Formula & Space group & Method & Result & measured \\
\hline
ScCo₃ & #221 & DFT (r2SCAN) & energy of formation -0.02 eV per atom & - \\
lanthanum copper oxysulfide & #129 & hybrid DFT (HSE06) & computed least direct gap 2.87 eV & band gap 3.1 eV (298 K) \\
trigonal rubidium hexafluorogermanate & - & PBE0 & net moment 0.00 μB per atom & - \\
HfMnSb₂ & #164 & DFT (r2SCAN) & net moment 1.07 μB per atom & - \\
MoFeCo4Ga2 & I41/amd & DFT (r2SCAN) & volume 12.0 Å³ per atom & - \\
FeMoI₅ & #67 & DFT (r2SCAN) & computed band gap 0.99 eV & - \\
NiTeO₄ & #14 & DFT (r2SCAN) & bulk modulus 167 GPa & - \\
Tl₃BSe₃ & #11 & hybrid DFT (HSE06) & computed least direct gap 1.53 eV & - \\
9R lithium & #166 & DFT (r2SCAN) & volume 21.0 Å³ per atom & volume 21.06 Å³/atom (20 K, diffraction) \\
NH₄WCl₄ & #5 & r²SCAN+rVV10 & net moment 0.20 μB per atom & - \\
RaSrHf2O6 & P4/mmm & DFT (r2SCAN) & energy of formation -3.59 eV per atom & - \\
Li₂CuGaP₂ & #122 & hybrid DFT (HSE06) & computed band gap 1.51 eV & - \\
CuNbS2 & P-3m1 & DFT (r2SCAN) & net moment 0.00 μB per atom & - \\
LaCuSe2 & P21/c & DFT (r2SCAN) & density 6.40 g/cm³; energy above competing phases -17 meV/atom; cohesive energy 4.76 eV/atom & density 6.65 g/cm³ (monoclinic, X-ray) \\
Zr3Pt4Sb4 & P-43m & DFT (r2SCAN) & volume 23.3 Å³ per atom & - \\
AgNiF₃ & #194 & DFT-PBE & energy of formation -1.28 eV per atom & - \\